First-principles data

YScTl2Se4 in P-1 (P-1 order) was studied in SOGGA11 (remark: doubtful: it includes the strain energy of another functional's geometry), where its formation energy equals -1.33 eV per atom.
Within SCAN+rVV10, Al2PtNi5 in I4/mmm, tetragonal (remark: doubtful: it includes the strain energy of another functional's geometry) is found to have a formation energy of -0.59 eV per atom.
SnCs2O2 in P-1, triclinic was studied in DFT (PBEsol), where its formation energy equals -1.42 eV per atom.
Zr3TaAl2C2 in P-3m1 was studied in r2SCAN meta-GGA, where its formation energy equals -0.71 eV per atom.
Within DFT-LDA, Zr2LaKO6 in Amm2, orthorhombic (remark: doubtful: it includes the strain energy of another functional's geometry) is found to have a formation energy of -3.57 eV per atom.
Within BLYP, 211 MAX phase vanadium aluminum carbide (remark: doubtful: it includes the strain energy of another functional's geometry) is found to have a formation energy of -0.54 eV per atom. Measurements on it find a formation enthalpy of -188 kJ/mol, or -0.488 eV per atom (give or take 0.037, at 298 K, from a reaction's equilibrium temperature).
Within PET-OMat-S (machine-learned potential), Sn3PdPt2LaCa2 in Amm2, orthorhombic is found to have a formation energy of -0.93 eV per atom.
Na4HF3 in Pm-3m, cubic was studied in r2SCAN meta-GGA, where its formation energy equals -2.31 eV per atom.
Within SevenNet-0+D3(BJ) (machine-learned potential), C20H18 in C2, monoclinic is found to have a formation energy of -0.09 eV per atom.
Within DFT (PBEsol), Cd2Pd5Cu in I4/mmm, tetragonal is found to have a formation energy of -0.24 eV per atom.
delafossite cuprous ferrite was studied in DFT (PBEsol) (remark: doubtful: it relaxed to a cell whose proportions differ from the given one's by over 8%), where its formation energy equals -1.01 eV per atom. When it is measured, the formation enthalpy is -127.3 kcal/mol (single crystal, 298 K).
TiHfLaKO6 in F-43m, cubic was studied in DFT-LDA, where its formation energy equals -3.51 eV per atom.
GeSiC in I-4m2, tetragonal was studied in PET-OMAD-S (machine-learned potential), where its formation energy equals 0.29 eV per atom.
Within r2SCAN meta-GGA, MnZr3Sc3Sb2 in P-62m, hexagonal (remark: doubtful: it includes the strain energy of another functional's geometry) is found to have a formation energy of -0.57 eV per atom.
Within PET-OMAD-S (machine-learned potential), CdHf4C3 in P63/mmc, hexagonal is found to have a formation energy of -0.82 eV per atom.
Within PET-OMat-S (machine-learned potential), Al6N2P3As in P3m1 is found to have a formation energy of -0.57 eV per atom.
Within r2SCAN meta-GGA, TcCsF6 in R-3m, rhombohedral is found to have a formation energy of -2.49 eV per atom.
Within r2SCAN meta-GGA, Cd3BeSeTe3 in Cm, monoclinic is found to have a formation energy of -0.54 eV per atom.
Within r2SCAN meta-GGA, MgCoMn2 in F-43m, cubic (remark: not the ground state) is found to have a formation energy of 0.15 eV per atom.
Ti2WZrSi4 in Pmmm, orthorhombic was studied in r2SCAN+rVV10 (remark: doubtful: it includes the strain energy of another functional's geometry), where its formation energy equals -0.34 eV per atom.
NbCu in P4/mmm was studied in LAK, where its formation energy equals 0.12 eV per atom.
AlLaSe3 in R-3c, rhombohedral was studied in PBEsol+D3, where its formation energy equals -1.39 eV per atom.
Within SG4, ZrScCu2Si2 in P21/m (remark: doubtful: it includes the strain energy of another functional's geometry) is found to have a formation energy of -0.75 eV per atom.
LaPdCuGa in R3m was studied in WC (remark: doubtful: it includes the strain energy of another functional's geometry), where its formation energy equals -0.52 eV per atom.
rubidium germanium chloride (RbGeCl3) in Cmcm, orthorhombic was studied in DFT (PBEsol), where its formation energy equals -1.34 eV per atom.
Within r2SCAN-L, Ni6TaSi in P4/mmm, tetragonal (remark: doubtful: it includes the strain energy of another functional's geometry) is found to have a formation energy of -0.34 eV per atom.
Within MACE-MPA-0 (machine-learned potential), Ni12CoSn3 in P4/mmm, tetragonal is found to have a formation energy of -0.12 eV per atom.
InMoNbC in P-3m1, trigonal was studied in SevenNet-l3i5 (machine-learned potential), where its formation energy equals -0.24 eV per atom.
Nb6Al2C in I4/mmm was studied in r2SCAN meta-GGA (remark: doubtful: it includes the strain energy of another functional's geometry), where its formation energy equals -0.28 eV per atom.
WTi5 in P6/mmm, hexagonal was studied in r2SCAN meta-GGA, where its formation energy equals 0.05 eV per atom.
Within DFT (PBEsol), ZnZr5 in P4/mmm, tetragonal is found to have a formation energy of -0.08 eV per atom.
Within MS-B86bl, ZnHgSeTe in Pmn21, orthorhombic (remark: doubtful: it includes the strain energy of another functional's geometry) is found to have a formation energy of -0.35 eV per atom.